Formula; Symmetry; experiment; Method; Result
Nb₅Mg₃Ca; P4/nmm, #129; -; DFT-r2SCAN; net magnetization 0.00 μB/atom
CuS₂; C2/m, #12; -; DFT-r2SCAN; E_f -0.17 eV atom⁻¹
CaBr₂O₆; P3̄, #147; -; DFT-HSE06; calculated minimum direct energy gap 6.41 eV
FeCuBaF₆; P2₁/c, #14; -; r²SCAN+U; "density ρ 4.76 g/cm³; ΔE vs. competing phases 78 meV/atom"
MgHfZn2; P4/mmm; -; DFT-r2SCAN; cell volume per atom 17.4 Å³/atom
AlOs₃Tc₄; Pmm2, #25; -; DFT-r2SCAN; cell volume per atom 14.1 Å³/atom
CdSe; P3₂21, #154; CdSe (P63mc): formation enthalpy = -140 kJ/mol, or -0.75 eV/atom (298 K, thermochemical tables); r²SCAN+rVV10; E_f -0.67 eV atom⁻¹
MnNi₂F₆; P4₂/mnm, #136; -; r²SCAN+U; "density ρ 4.49 g/cm³; ΔE vs. competing phases 4 meV/atom"
GaZnF₃; R3̄c, #167; -; DFT-HSE06; calculated band gap Eg 4.72 eV
CoSiO₄; I4̄, #82; -; DFT-r2SCAN; E_f -1.79 eV atom⁻¹
WSc₂; Fd3̄m, #227; -; DFT-r2SCAN; "density ρ 7.23 g/cm³; ΔE vs. competing phases 404 meV/atom; cohesion energy 4.94 eV atom⁻¹; N(EF) 1.14 per eV per atom"
AuYF₆; P42₁2, #90; -; DFT-r2SCAN; cell volume per atom 14.2 Å³/atom
W₃SiN₆; Cm, #8; -; DFT-r2SCAN; net magnetization 0.00 μB/atom
Ga₃Co₄Fe(110) surface; P4/mmm, #123; -; DFT-r2SCAN; vacuum work function 4.82 eV
Sn₃TiSb₅; Pm, #6; -; r²SCAN+rVV10; cell volume per atom 27.1 Å³/atom
MnLaBaF₇; P2₁/c, #14; -; r²SCAN+U; E_f -3.94 eV atom⁻¹